DFT results

We ran DFT (LDA) on MoS2 in Pa-3 (at 1.5 GPa) and found that its DOS within ~0.4 eV of E$_F$ is 1.008 states/eV per atom, its spin polarisation of the electronic states near the Fermi level is 1.27 % and its maximum site-projected spin moment is 0.523 μ_B.
When ordered In$_{0.5}$Ga$_{0.5}$S$_{0.5}$Te$_{0.5}$ in Pm, monoclinic (+2.4% biaxial strain in the (001) plane, other dimensions held) is calculated with DFT (r2SCAN), the direction-averaged hole mass m$_h$ (harmonic mean) is 1.512 mₑ.
We ran PET-OMat-S (machine-learned potential) on RuCuAl$_2$ in P4/mmm, tetragonal and found that its Voigt–Reuss–Hill shear modulus is 86.34 GPa, its E$_{VRH}$ is 218.2 GPa, its second-order elastic constant C$_{11}$ is 244.3 GPa, its second-order elastic constant C$_{12}$ is 115.8 GPa, its second-order elastic constant C$_{13}$ is 103.4 GPa and its second-order elastic constant C$_{33}$ is 250.7 GPa.
When cotunnite hafnia (-2% biaxial strain in the (010) plane) is calculated with DFT-PBE, the volume is 9.8 Å^3/atom. Experimentally, unstrained HfO2 (P21/c) has a volume of 11.53 Å³/atom (diffraction).
When IrCu$_5$ in R-3m, rhombohedral (at 3 GPa) is calculated with DFT-PBEsol, the volume is 12.7 Å^3/atom.
When ordered Cd$_{0.8}$Hg$_{0.2}$Se in I-4m2, tetragonal (+2% biaxial strain in the (100) plane) is calculated with DFT (r2SCAN), the theoretical VBM–CBM gap is 0.47 eV.
When AgCuS$_2$ in P2$_1$/c, monoclinic is calculated with DFT-PBE, the DOS within ~0.2 eV of E$_F$ is 0.396 states/eV per atom.
When Eu$_2$FeAlF$_9$ in P2$_1$, monoclinic is calculated with PBE+U, the formation energy from the elements is -3.69 eV/atom.
We ran SevenNet-0 (machine-learned potential) on ScFe$_2$BiO$_6$ in R3, rhombohedral and found that its second-order elastic constant C$_{44}$ is 54.98 GPa, its ν (Hill average) is 0.297, its speed of sound (longitudinal, polycrystalline) is 5.500 km s⁻¹, its S-wave velocity of the polycrystalline material is 2.957 km s⁻¹ and its Debye temperature from elastic constants is 428.4 K.
We ran PET-OMat-S (machine-learned potential) on V$_2$Te$_3$ in R-3, rhombohedral (+2% biaxial strain in the (0001) plane) and found that its volume is 25.6 Å^3/atom.
We ran DFT (LDA) on PbMg$_4$Se$_5$ in Imm2, orthorhombic and found that its formation energy from the elements is -1.02 eV/atom.
We ran DFT-PBE on a sheet of InS (-0.8% uniaxial strain in its plane, at right angles to a shortest lattice vector) and found that its electron effective mass is 0.24 mₑ.
We ran DFT-PBEsol on GaSb in Pm-3m and found that its DOS within ~0.2 eV of E$_F$ is 0.525 states/eV per atom and its Fermi-surface average of v$_F$ is 12.69 10⁵ m/s.
We ran vdW-DF-C09 on ordered Hf$_{0.5}$Zr$_{0.5}$N in P-6m2, hexagonal (+3.6% uniaxial strain along [0001]) and found that its DOS within ~0.2 eV of E$_F$ is 0.328 states/eV per atom, its energy difference ΔE with respect to the unstrained lattice is 23.69 meV/atom and its σ (uniaxial, tension positive) is 16.81 GPa.
When ZrN in P63/mmc is calculated with DFT-PBEsol, the cell parameter a is 3.165 Å, the cell length c is 5.441 Å, the D$_{calc}$ is 7.404 g cm⁻³, the average distance from each atom to its closest neighbor is 2.278 Å, the shortest bond length from Zr to its first coordination sphere is 2.278 Å and the maximum first-shell bond length around zirconium is 2.278 Å. Experiment gives ZrN (Fm-3m) a density of 7.18 g/cm³.
When ordered Sr$_{0.5}$Ca$_{0.5}$F$_2$ in Fd-3m, cubic is calculated with PET-MAD-S 1.6 (machine-learned potential), the formation energy from the elements is -4.26 eV/atom.